DFT results

Compound  Space group  Case  Theory  Remark  Result  experimental value
monoclinic Co1 Ge1 Ni1 Si1  P21/m  -  r²SCAN  -  average DOS within approximately ±0.2 eV of the Fermi level 0.261 states/eV per atom  -
rhombohedral Al1 Ga1 Sb2  R3m  (11-20) facet, 6.5 Å thick  revPBE+D3(BJ)  doubtful: it includes the strain energy of another functional's geometry  surface energy σ 0.9 J/m²  -
Fe1 Te2  -  (010) surface slab, film thickness ~9 Å  PBEsol  -  lattice parameter a 3.834 Å; b 5.164 Å; average nearest-neighbor distance ⟨dNN⟩ 2.496 Å; thickness d from the bottommost to the topmost atom 8.245 Å  -
trigonal Mo1 N2 Ta1  P-3m1  vanadium-for-Mo substitution (site 1 of 2), 1-in-8 replacement  vdW-DF-cx  doubtful: it includes the strain energy of another functional's geometry  energy of substitution -1.2 eV  -
rock-salt CaSe  -  (001) facet, 8.9 Å thick  PBE  -  theoretical Eg (direct) 2.277 eV  bulk CaSe (Fm-3m): smallest direct gap 4.9 eV
monoclinic Nb2 Ta3  C2/m  (001) facet, 5.1 Å thick  PBE  -  average DOS within approximately ±0.2 eV of the Fermi level 1.059 states/eV per atom  -
rock-salt BaTe  -  (110) facet, 9.8 Å thick  HSE06  -  theoretical VBM–CBM gap 2.2 eV  -
D019 WCo3  -  (0001) facet, 6.1 Å thick  PBEsol  -  average nearest-neighbor distance ⟨dNN⟩ 2.457 Å; slab thickness between the outermost nuclei 4.003 Å; shortest nearest-neighbor distance 2.444 Å  -
tetragonal Hf1 N3 Zr2  I4/mmm  -  PET-MAD-S 1.6 (machine-learned potential)  -  heat of formation -2.0 eV/atom  -
orthorhombic Ge1 Ni4 Si1  Pmn21  -  PBEsol  -  average DOS within approximately ±0.4 eV of the Fermi level 0.437 states/eV per atom  -
monoclinic Sb4 Se3 Te3  Pm  -  r2SCAN+D3(BJ)  -  theoretical VBM–CBM gap 0.4 eV  Sb2Se1.5Te1.5 (alloy): optical gap 0.09 eV (optical properties)
orthorhombic Sb2 Te3  Pnma  2D sheet, 1 layer thick  HSE03  -  theoretical Eg (direct) 1.094 eV  -
S2 Se1 Sn3 Te3  -  2D sheet  PBEsol  -  average nearest-neighbor distance ⟨dNN⟩ 2.709 Å; thickness d from the bottommost to the topmost atom 3.605 Å; lattice parameter a 6.727 Å; b 11.64 Å; mean bond length at the Se site for 3-fold coordination 2.702 Å; mean bond length at the Te site for 3-fold coordination 2.907 Å  -
orthorhombic Ge1 O4 Ti1  Cmmm  (010) facet, 9.6 Å thick  PBE  doubtful: it includes the strain energy of another functional's geometry  surface energy σ 1.0 J/m²  -
tetragonal Fe1 Mn1 V2  P4/mmm  (110) facet, 8.0 Å thick  PBEsol  doubtful  surface energy σ 3.0 J/m²  -
trigonal C1 Ge2 Si4 Sn1  P3m1  -  GFN1-xTB (tight binding)  -  average DOS within approximately ±0.4 eV of the Fermi level 0.211 states/eV per atom; frequency of the highest optical mode at Γ in the computed cell 513.8 cm^-1; mixing energy relative to Si4Ge3Sn and Si4C3Sn in the P3m1 structure 177.8 meV/atom  -